{"formula": "Zr3Pt2Ni", "sg": "P21/m, No. 11", "xc": "r2SCAN meta-GGA", "density of states within about 0.4 eV of the Fermi level [states/eV per atom]": 0.688}
{"formula": "Fe5Co2Ni", "sg": "R3m, No. 160", "xc": "HSE06 hybrid DFT", "volume [Å³ per atom]": 12.0}
{"formula": "TaNi", "sg": "Pm-3m, No. 221", "xc": "DFT (PBEsol)", "remark": "without LO-TO splitting", "highest zone-center phonon frequency [cm⁻¹]": 140}
{"formula": "IrCoNi2Al4", "sg": "I4mm, No. 107", "xc": "r2SCAN meta-GGA", "formation energy [eV per atom]": -0.70}
{"formula": "InGa2BSb4", "sg": "R3m, No. 160", "case": "at a pressure of 2 GPa", "xc": "HISS", "volume [Å³ per atom]": 26.2}
{"formula": "PdAg2Te", "sg": "Cmcm, No. 63", "xc": "r2SCAN meta-GGA", "formation energy [eV per atom]": -0.10}
{"formula": "PdAu3Ga6", "sg": "P3m1, No. 156", "case": "at a pressure of 16 GPa", "xc": "SCAN", "density of states within about 0.2 eV of the Fermi level [states/eV per atom]": 0.249}
{"formula": "barium hexafluoroplumbate", "sg": "R-3, No. 148", "xc": "HSE06 hybrid DFT", "calculated band gap [eV]": 5.24}
{"formula": "TeSe3O8", "sg": "C2, No. 5", "xc": "r2SCAN meta-GGA", "calculated smallest direct gap [eV]": 3.285}
{"formula": "PtFe6Ni7", "sg": "P4/mmm", "xc": "r2SCAN meta-GGA", "remark": "doubtful: it includes the strain energy of another functional's geometry", "formation energy [eV per atom]": -0.08}
{"formula": "GaInB6N8", "sg": "Pmm2, No. 25", "case": "at a pressure of 1 GPa", "xc": "GFN1-xTB (tight binding)", "remark": "doubtful: it relaxed to a cell whose proportions differ from the given one's by over 8%", "calculated band gap [eV]": 0.82}
{"formula": "zinc tungstate", "sg": "C2, No. 5", "xc": "PET-OMAD-S (machine-learned potential)", "energy relative to the P2/c order [meV/atom]": 139.3}
{"formula": "tantalum disulfide", "sg": "R-3m, No. 166", "case": "+1.2% uniaxial strain parallel to [11-20]", "xc": "rev-vdW-DF2", "calculated band gap [eV]": 0.00}
{"formula": "scandium dioxide", "sg": "C2/m, No. 12", "case": "ε_biax = -2.4% in the (001) plane", "xc": "HSE12", "remark": "doubtful", "hole mass (harmonic mean over directions) [m_e]": 2.187}
{"formula": "NbW2CN2", "sg": "Amm2, No. 38", "xc": "DFT-LDA", "density of states within about 0.2 eV of the Fermi level [states/eV per atom]": 0.320}
{"formula": "Hg2Al3", "sg": "P-3m1, No. 164", "xc": "HSE06 hybrid DFT", "density of states within about 0.2 eV of the Fermi level [states/eV per atom]": 0.350}
{"formula": "C12H10Cl2HgN2O4", "sg": "P-1, No. 2", "xc": "rVV10", "remark": "doubtful", "hole mass (harmonic mean over directions) [m_e]": 2.322}
{"formula": "PuAl3", "sg": "Pm-3m", "case": "+4.5% biaxial strain in the (001) plane", "xc": "WC", "density of states within about 0.4 eV of the Fermi level [states/eV per atom]": 1.137, "largest spin moment on one atom [μB]": 4.987}
{"formula": "Y2Ag2HfZrS8", "sg": "C2/m, No. 12", "xc": "HSE06 hybrid DFT", "calculated smallest direct gap [eV]": 1.592}
{"formula": "C18H8N4O2", "sg": "C2/m, No. 12", "case": "-2% uniaxial strain parallel to [100]", "xc": "rVV10", "volume [Å³ per atom]": 9.6, "experiment": "unstrained C18H8N4O2 (C2/m): volume 10.04 Å³/atom (296 K, diffraction)"}
{"formula": "BaCa2NP", "sg": "P4/mmm, No. 123", "xc": "TASK", "mean electron effective mass [electron masses]": 0.30}
{"formula": "Ti4FeCo3", "sg": "I4/mmm, No. 139", "case": "I4/mmm configuration, 42% heteroatomic pairs", "xc": "DFT (PBEsol)", "calculated band gap [eV]": 0.00}
{"formula": "Hf3Cu4SiGe", "sg": "P-6", "xc": "AM05", "calculated band gap [eV]": 0.00}
{"formula": "cubic lead zirconate", "sg": "Pm-3m, No. 221", "xc": "r2SCAN meta-GGA", "density [g/cm³]": 7.982, "mean distance to the nearest neighbour [Å]": 2.253, "lattice constant a [Å]": 4.161, "mean distance from the Zr site to its 6 nearest neighbours [Å]": 2.081, "experiment": "density 7.9826 g/cm³ (cubic perovskite, 520 K, X-ray density from lattice constant), a = 4.16 Å (cubic perovskite, paraelectric, 523 K)"}
{"formula": "Cd2TaN3", "sg": "C2/m, No. 12", "xc": "HSE06 hybrid DFT", "remark": "doubtful", "hole mass (harmonic mean over directions) [m_e]": 0.659}
{"formula": "Hf3Cu", "sg": "P4/mmm, No. 123", "xc": "HSE06 hybrid DFT", "transverse speed of sound in a polycrystal [km/s]": 2.157, "elastic Debye temperature [K]": 264.0}
{"formula": "V2Ir", "sg": "Fd-3m, No. 227", "xc": "RPA@PBEsol", "remark": "doubtful: it includes the strain energy of another functional's geometry", "formation energy [eV per atom]": -0.28}
{"formula": "Ti5MoRh4", "sg": "P4/mmm, No. 123", "xc": "PBEsol+DMFT", "largest lasting moment of a d shell in the paramagnet [μB]": 0.185, "largest instantaneous moment of a d shell [μB]": 1.737, "mass enhancement of the quasiparticles": 1.174}
{"formula": "MnNi2Al3", "sg": "P4/mmm, No. 123", "xc": "LAK", "net magnetic moment [μB per atom]": 0.00}
{"formula": "ZrSeS", "sg": "P-3m1", "xc": "B3PW91", "calculated band gap [eV]": 1.32, "experiment": "ZrSeS (alloy, P-3m1): band gap 1.32 eV (optical absorption)"}
{"formula": "RbAgPtF6", "sg": "P312, No. 149", "xc": "HSE06 hybrid DFT", "calculated smallest direct gap [eV]": 4.091}
{"formula": "Ru2NiAl", "sg": "Fm-3m, No. 225", "xc": "DFT (PBEsol)", "remark": "without LO-TO splitting", "highest zone-center phonon frequency [cm⁻¹]": 350}